Calculated properties

Within r2SCAN, of the electrons alone, monoclinic LaAcI₂Br₄ (Pm) is found to have a birefringence of 0.101 and a refractive index (RI) of 2.072.

Ra2SrCl6 (P-6) was studied in r2SCAN, of the electrons alone, where its birefringence equals 0.011 and its refractive index (RI) equals 1.751.

trigonal SrMg₂Cl₆ (P3̄1m) was studied in r2SCAN, of the electrons alone, at long wavelengths, where its birefringence equals 0.013 and its refractive index (RI) equals 1.653.

Within r2SCAN, of the electrons alone, at long wavelengths, Rb3LuF6 (I4/mmm) is found to have a birefringence of 0.026 and a refractive index (RI) of 1.390.

monoclinic IrReAs₂Te₂ (P2₁) was studied in r2SCAN, of the electrons alone, at long wavelengths, where its birefringence equals 0.388 and its refractive index (RI) equals 4.686.

Na2Al2O(BO3)2 (P-31c) was studied in r2SCAN, of the electrons alone, at long wavelengths, where its birefringence equals 0.078 and its refractive index (RI) equals 1.550.

Within r2SCAN, of the electrons alone, at long wavelengths, NaMgPO4 (Pnma) is found to have a birefringence of 0.004 and a refractive index (RI) of 1.576.

Within r2SCAN, of the electrons alone, at long wavelengths, monoclinic KNaBe₂F₆ (C2/c) is found to have a birefringence of 0.007 and a refractive index (RI) of 1.366.

Tl3SbTe3 (R3m) was studied in r2SCAN, of the electrons alone, at long wavelengths, where its birefringence equals 0.163 and its refractive index (RI) equals 3.590.

Experiment gives CaNb2O6 (Pbcn) a refractive index of 2.07 (along a, alpha index). Within HSE06, of the electrons alone, at long wavelengths, trigonal CaNb₂O₆ (P3̄1m) is found to have a birefringence of 0.373 and a refractive index (RI) of 2.008.

Within r2SCAN, of the electrons alone, at long wavelengths, hexagonal Cs₃HfTe₃I (P6₃) is found to have a birefringence of 1.094 and a refractive index (RI) of 2.455.

orthorhombic K₂PdTe (Cmcm) was studied in r2SCAN, of the electrons alone, where its birefringence equals 0.830 and its refractive index (RI) equals 2.487.

AgScP2S6 (P-31c) was studied in r2SCAN, of the electrons alone, at long wavelengths, where its birefringence equals 0.517 and its refractive index (RI) equals 2.479.

monoclinic ThCN (C2/m) was studied in r2SCAN, of the electrons alone, where its birefringence equals 0.134 and its refractive index (RI) equals 2.572.

Within r2SCAN, of the electrons alone, at long wavelengths, rhombohedral TlPt₂Se₃ (R3̄m) is found to have a birefringence of 0.539 and a refractive index (RI) of 3.710.

cubic perovskite CsMgF₃ was studied in HSE06, of the electrons alone, at long wavelengths, where its birefringence equals 0.000 and its refractive index (RI) equals 1.520.